DFT results

Calculations on Pb3Zr2SnO9 (lead zirconium tin oxide) [P4/mmm] (at 3 GPa) with SCAN yield an average volume per atom of 13.8 Å3/atom.
Calculations on CdSb-type ZnSb (at 6 GPa) with LDA yield an average volume per atom of 21.3 Å3/atom. Experimentally, ZnSb (Pbca) at ambient pressure has a volume of 24.41 Å³/atom (diffraction).
With PBEsol, we obtain for Ge3Si3N8 [R-3m] an average volume per atom of 9.1 Å3/atom.
With PET-MAD-S 1.6 (machine-learned potential), we obtain for Al3NPAs [Imm2] an average volume per atom of 17.2 Å3/atom.
Calculations on La3Al3N2O6 [Cm] (+2.4% [001] uniaxial strain) with PBEsol yield an average volume per atom of 15.1 Å3/atom.
Calculations on Zn2SeS [P-4m2] (+1% biaxial strain in the (001) plane) with PBE+D3(BJ) yield an average volume per atom of 21.1 Å3/atom.
Calculations on RbSbF6 [R-3] (+1.2% (10-10) biaxial strain) with PBEsol yield an average volume per atom of 16.8 Å3/atom.
Calculations on SrSnO3 [Imma] (-0.75% biaxial strain in the (001) plane) with PBE yield an average volume per atom of 13.6 Å3/atom. In experiments on unstrained SrSnO3 (Pnma), the volume is 13.13 Å³/atom (diffraction).
Calculations on ScB2N3 [R32] with r2SCAN+rVV10 yield an average volume per atom of 10.7 Å3/atom.
With r2SCAN, we obtain for PbZrO3 (lead zirconium oxide) [Pm-3m] (at 5 GPa) an average volume per atom of 14.0 Å3/atom. Measurements on PbZrO3 (Pbam) at ambient pressure find a volume of 14.27 Å³/atom (100 K, diffraction).
With SevenNet-l3i5 (machine-learned potential), we obtain for CsPbI3 (cesium lead iodide) [I4/mcm] (+1.2% [100] uniaxial strain) an average volume per atom of 51.0 Å3/atom. Measurements on unstrained CsPbI3 (Pnma) find a volume of 44.39 Å³/atom (293 K, diffraction).
With revPBE, we obtain for TlNaI2 (thallium sodium iodide) [P4/mmm] an average volume per atom of 38.9 Å3/atom.
With MACE-MPA-0 (machine-learned potential), we obtain for Hf2TiWO8 (hafnium titanium tungsten oxide) [Pmmm] (+2.4% [100] uniaxial strain) an average volume per atom of 12.3 Å3/atom.
With SevenNet-l3i5 (machine-learned potential), we obtain for TaNbAsP [Cm] an average volume per atom of 17.0 Å3/atom.
With PBE, we obtain for cubic Hf3N4 [I-43d] (+1% (111) biaxial strain) an average volume per atom of 10.9 Å3/atom. In the lab, unstrained Hf3N4 (I-43d) shows a volume of 10.75 Å³/atom (diffraction).
Calculations on Ta2O5 (tantalum oxide) [Cmmm] with PBEsol yield an average volume per atom of 13.8 Å3/atom. As measured, Ta2O5 (Pmmm) has a volume of 12.73 Å³/atom (diffraction).